Sc3SnC (Pm-3m) / LAK / enthalpy of formation -0.80 eV per atom
ThOHCl (R-3m) / LDA / enthalpy of formation -2.61 eV per atom
Sc5SbBi4 (Immm) / r2SCAN+rVV10 / enthalpy of formation -0.93 eV per atom
GaHf2C (P63/mmc) / LAK / enthalpy of formation -0.83 eV per atom
Co2W5Mo (P-4m2) / r2SCAN / enthalpy of formation 0.17 eV per atom
SnCd2GeAs4 (I-42m) / WC (remark: doubtful: it includes the strain energy of another functional's geometry) / enthalpy of formation -0.03 eV per atom
Mn8CN (Fm-3m) / LDA (remark: doubtful: it includes the strain energy of another functional's geometry) / enthalpy of formation 0.42 eV per atom
BiCoSe (Pmn21) / PBEsol / enthalpy of formation -0.23 eV per atom
VMoC2 (P63/mmc) / PBEsol / enthalpy of formation -0.23 eV per atom
Zn5S4Te (I-4m2) / LDA / enthalpy of formation -0.76 eV per atom
InBaGeH (P3m1) / RPA@r2SCAN / enthalpy of formation -0.51 eV per atom
PdBaO3 (Pm-3m) / WC / enthalpy of formation -1.59 eV per atom
Hg2Cd3S4Te (Imm2) / LDA (remark: doubtful: it includes the strain energy of another functional's geometry) / enthalpy of formation -0.42 eV per atom
YClIBr (C2) / mBEEF (remark: doubtful: it includes the strain energy of another functional's geometry) / enthalpy of formation -2.21 eV per atom
CuAg3Ge2Se2Te4 (P1) / PET-OMat-S (machine-learned potential) / enthalpy of formation -0.12 eV per atom
AlCo3Ta2 (Cmmm) / PBEsol / enthalpy of formation -0.29 eV per atom
Hg2Cd4S4TeSe (P1) / rev-vdW-DF2 (remark: doubtful: it includes the strain energy of another functional's geometry) / enthalpy of formation -0.44 eV per atom
CuSiAsTe (R3m) / r2SCAN+SOC / enthalpy of formation -0.03 eV per atom
Fe3In (Pm-3m) / rSCAN / enthalpy of formation 0.14 eV per atom
InAgSe2 (P3m1) / PBEsol / enthalpy of formation -0.29 eV per atom; vs experiment: InAgSe2 (I-42d): formation enthalpy -241.8 kJ/mol
AlPOTeSe2 (P1) / MACE-MPA-0 (machine-learned potential) / enthalpy of formation -0.80 eV per atom
Zn3BeO4 (I-42m) / LDA / enthalpy of formation -2.01 eV per atom
MnTe (P63/mmc) / LDA (remark: not the ground state; doubtful: it includes the strain energy of another functional's geometry) / enthalpy of formation 0.17 eV per atom; vs experiment: formation enthalpy -109 kJ/mol (at 298 K, from electromotive forces at 300–450 K)
InSbTe2 (P4/mmm) / LDA (remark: doubtful) / enthalpy of formation -0.16 eV per atom